compound	symmetry	theory	result	observed
orthorhombic Pt1 Ru1 V2	Cmmm, #65	r2SCAN	net magnetic moment 0.00 μB/atom	-
triclinic O39 Sr16 V12	P1, #1	r2SCAN+U	volume 12.5 Å³/atom	-
hexagonal BaAl(BO₃)F₂ (barium aluminum borate difluoride)	P6₃/m, #176	r2SCAN	net magnetic moment 0.00 μB/atom	-
Ag2PdO2	Immm	HSEsol	volume 13.3 Å³/atom	volume = 13.56 Å³/atom (diffraction)